compound & symmetry & system & theory & remark & result & experiment \\
\hline
tetragonal GeSi$_3$O$_8$ & P-4m2 & at p = 9 GPa & HSE06@PBE & - & calculated lowest direct bandgap 6.968 eV & - \\
trigonal Sc$_2$S$_2$Se & P-3m1 & - & DFT-LDA & - & softest optical mode frequency at q = 0 (negative if unstable) -38.96 cm-1 & - \\
hexagonal Nb$_4$AlC$_3$ & P6$_3$/mmc & at p = 8 GPa & GGA-PBEsol & - & density of states within about 0.4 eV of the Fermi energy 0.283 states/eV per atom & - \\
monoclinic MoNbTi$_2$O$_8$ & C2/m & (010)-plane biaxial strain: -1% & SevenNet-0 (machine-learned potential) & - & volume 11 Å^3/atom & - \\
CsRbNiF6 & F-43m & - & GGA-PBEsol & - & length of lattice vector a 8.662 angstrom; density 3.997 g/cc; mean nearest-neighbour distance 2.078 angstrom & - \\
trigonal LiBTe$_2$ & P3m1 & - & DFT-LDA & - & formation energy per atom 0.0 eV per atom & - \\
AlB2-type YB$_2$ & P6/mmm & - & r²SCAN & - & length of lattice vector a 3.301 angstrom; lattice parameter c 3.862 angstrom; density 5.036 g/cc; mean nearest-neighbour distance 2.175 angstrom & a = 3.304, c = 3.846 Å (AlB2 type), density 5.07 g/cm³ (AlB2 type, calculated from lattice constants, X-ray density) \\
LiPdGaF6 & P-31c & -1% biaxial strain in the (0001) plane & PET-OMat-S (machine-learned potential) & - & E(ε) − E(0) 0.779 meV atom⁻¹; mean in-plane normal stress in the tension-positive convention -1.055 GPa & - \\
tetragonal MnFe$_6$Pt$_2$Pd & P4mm & - & GGA-PBEsol & - & density of states within about 0.2 eV of the Fermi energy 0.890 states/eV per atom; spin polarisation in the vicinity of the Fermi level -14.04 %; largest local spin magnetic moment μ$_{spin}$ 2.887 Bohr magnetons & - \\
Al$_4$TeSe$_2$S & - & sheet, +1% in-plane uniaxial strain perpendicular to the shortest lattice vector & GGA-PBEsol & - & transverse in-plane strain ε$_{trans}$ -0.224 % & - \\
orthorhombic Cu$_2$GaAlO$_4$ & Pnnm & (001)-plane biaxial strain: -3% & GGA-PBEsol & doubtful & directional harmonic mean hole mass ⟨1/m$_h$*⟩⁻¹ 4.085 m_e & - \\
trigonal CrTiZrN$_3$ & P3m1 & - & MACE-MPA-0 (machine-learned potential) & - & softest optical mode frequency at q = 0 (negative if unstable) 100.1 cm-1 & - \\
WMoS2Se2 & Pm & +1.5% biaxial strain in the (001) plane & r²SCAN & - & m$_e$* 0.57 m_e & - \\
tetragonal CoIr$_2$Si$_6$ & I4/mmm & - & PET-OMat-S (machine-learned potential) & - & softest optical mode frequency at q = 0 (negative if unstable) 84.79 cm-1 & - \\
CuAu-I ordered InGaAs$_2$ & - & - & SevenNet-l3i5 (machine-learned potential) & - & softest optical mode frequency at q = 0 (negative if unstable) 68.53 cm-1 & - \\
orthorhombic In$_2$GaAlSb$_4$ & Pmm2 & - & MACE-MPA-0 (machine-learned potential) & - & incompressibility 46 GPa & - \\
GaAlAs2 & P3m1 & - & GGA-PBE & - & volume 24 Å^3/atom & - \\
hexagonal KSrCO$_3$F & P-6m2 & - & GW (G0W0@PBE) & - & calculated energy gap 6.7 eV & optical gap 6.36 eV (single crystal, UV transmission cut-off wavelength) \\
orthorhombic NaGaBr$_4$ & Cmcm & - & PBE+D3(BJ) & - & directional harmonic mean hole mass ⟨1/m$_h$*⟩⁻¹ 2.027 m_e & - \\
tetragonal Fe$_2$Co$_3$Pd$_3$ & P4mm & - & EAM (force field) & - & C$_{44}$ 95.43 GPa; Poisson's ratio (Voigt–Reuss–Hill average) 0.365; longitudinal wave speed c$_L$ in a polycrystal 5.045 km s⁻¹; transverse elastic wave velocity in the polycrystal 2.325 km s⁻¹; Debye temperature from elastic wave velocities 333.9 K & - \\
orthorhombic tridymite (SiO$_2$) & C222$_1$ & - & GGA-PBEsol & - & m$_e$* 0.55 m_e & SiO2 (amorphous): electron mass 0.5 m_e (film, tunnelling effective mass, thermally grown thin oxide, Fowler-Nordheim tunnelling) \\
rhombohedral GeSi$_7$C$_8$ & R3m & - & GGA-PBE & - & formation energy per atom -0.2 eV per atom & - \\
orthorhombic Ba$_3$HfZr$_2$O$_9$ & Cmmm & - & SevenNet-l3i5 (machine-learned potential) & without LO-TO splitting & highest optical phonon frequency at Γ 735 cm-1 & - \\
Fe2OSe & R-3m & - & PW91 & not the ground state & magnetic moment per atom 1.6 Bohr magnetons per atom & - \\
trigonal Hf$_4$Nb$_2$CN$_5$ & P-3m1 & - & GGA-PBEsol & - & calculated energy gap 0.0 eV & - \\
cubic BaPbTi$_2$O$_6$ & Fm-3m & - & HSE03 & - & calculated energy gap 2.8 eV & - \\
orthorhombic MoSi$_2$C$_3$ & Imm2 & - & SevenNet-l3i5 (machine-learned potential) & - & volume 11 Å^3/atom & - \\
cubic Co$_2$RuSi & Fm-3m & - & r²SCAN & doubtful & softest optical mode frequency at q = 0 (negative if unstable) 224.4 cm-1 & - \\
rhombohedral MgZnGe$_2$O$_6$ & R3 & (0001)-plane biaxial strain: +2% & GGA-PBEsol & - & calculated energy gap 2.6 eV & - \\
hexagonal VNbSe$_4$ & P-6m2 & (0001)-plane biaxial strain: +1.6% & PBE+D3(BJ) & - & magnetic moment per atom 0.2 Bohr magnetons per atom & - \\
trigonal CuCdMnF$_6$ & P-31c & - & PBE+U & - & formation energy per atom -2.4 eV per atom & - \\
hexagonal GeSe & P6$_3$mc & - & SCAN & doubtful: it includes the strain energy of another functional's geometry & energy difference ΔE vs. the rock salt (B1) structure 130.6 meV atom⁻¹ & - \\